{"formula": "In2B(001) surface", "sg": "Pnnm, No. 58", "case": "film 9.5 angstroms in thickness", "xc": "RPBE+D3", "remark": "doubtful: it includes the strain energy of another functional's geometry", "surface formation energy [J m-2]": 0.82}
{"formula": "CsGaSe3", "sg": "P21/c", "case": "(010) surface, 6.4 Å film", "xc": "vdW-DF-cx", "remark": "doubtful: it includes the strain energy of another functional's geometry", "surface formation energy [J m-2]": 0.23}
{"formula": "MnP-type iridium monosilicide", "xc": "PBE+rVV10L", "mean atomic volume [Å³ per atom]": 14.3, "experiment": "volume = 13.99 Å³/atom (diffraction)"}
{"formula": "GeBiSbTe3Se", "case": "two-dimensional (2D) nanosheet", "xc": "HSE06@PBE", "valence band maximum below the vacuum level [eV]": 5.31}
{"formula": "TiSSe", "sg": "P-3m1", "case": "Cl substituting for S, 1 in 8", "xc": "rev-vdW-DF2", "remark": "doubtful", "density of states within about 0.4 eV of the Fermi energy [states/eV per atom]": 0.453}
{"formula": "cubic gallium antimonide", "xc": "MACE-MPA-0 (machine-learned potential)", "mean atomic volume [Å³ per atom]": 29.8}
{"formula": "Al2Cu(100) surface", "sg": "C2/m, No. 12", "case": "film 11.9 angstroms in thickness", "xc": "PBEsol", "work function Φ [eV]": 4.16}
{"formula": "low cristobalite (silicon dioxide)", "case": "(001)-oriented surface, film 7.1 angstroms in thickness", "xc": "LDA", "valence band maximum below the vacuum level [eV]": 8.36, "experiment": "SiO2 (amorphous): ionisation energy = 9.4 eV"}